DFT results

Calculations on SnGeTe₃ (space group P-31m, trigonal) with HSE06 yield a calculated band gap of 0.0 eV.
Calculations on AsS2 (space group C2/m) (-1% uniaxial strain along [010]) with GW (G₀W₀@r2SCAN) yield a calculated band gap of 1.7 eV.
Calculations on Ag2PdAu9 (space group C2/m) with PBEsol yield a calculated band gap of 0.0 eV.
With LDA, we obtain for BaSF (space group C2/m, monoclinic) a calculated band gap of 2.2 eV. In experiments on it, the band gap is 2.7 eV (optical reflectance).
Calculations on Ti6Nb3FeRu2 (space group Cmmm) (-4.5% uniaxial strain along [100]) with HISS yield a calculated band gap of 0.0 eV.
With PBEsol+DMFT, we obtain for CdSr₂RhO₅ (space group Immm, orthorhombic) a calculated band gap of 0.0 eV.
With PBEsol, we obtain for AgInSe₂ (silver indium diselenide) (space group R3m, rhombohedral) (ordered Pm structure with 50% unlike-atom pairs) a calculated band gap of 0.0 eV. In experiments on AgInSe2 (chalcopyrite, I-42d), the band gap is 1.24 eV (direct).
With PBEsol, we obtain for Ca₂HfBiO₆ (space group P2₁/c, monoclinic) a calculated band gap of 0.0 eV.
With sX-LDA, we obtain for Re₃S₃SeTe₂ (space group Cm, monoclinic) (remark: doubtful) a calculated band gap of 0.2 eV.
Calculations on triclinic rubrene (C42H28) (space group P-1) with SOGGA yield a calculated band gap of 1.3 eV. When it is measured, the band gap is 3.4 eV (upper end of the quoted range of measured gaps).
With r2SCANh, we obtain for LiNbFeSn (space group F-43m, cubic) (-0.5% (001) biaxial strain) a calculated band gap of 1.3 eV.
Calculations on ordered PdCoSi₀.₇₅Ge₀.₂₅ (space group Pm, monoclinic) with r2SCAN yield a calculated band gap of 0.0 eV.
Calculations on chloranil (C₆Cl₄O₂) (at 1.5 GPa) with HLE16 yield a calculated band gap of 1.5 eV.
With PBEsol, we obtain for ordered Ba₀.₂₅Ca₀.₇₅O (space group Cmmm, orthorhombic) a calculated band gap of 2.7 eV.
Calculations on Cu₂ZnSiSSe₃ (space group P1, triclinic) with GW (G₀W₀@HSE06) yield a calculated band gap of 2.3 eV.
With HSE06, we obtain for YIn₂Ga₂N₅ (space group Immm, orthorhombic) a calculated band gap of 1.6 eV.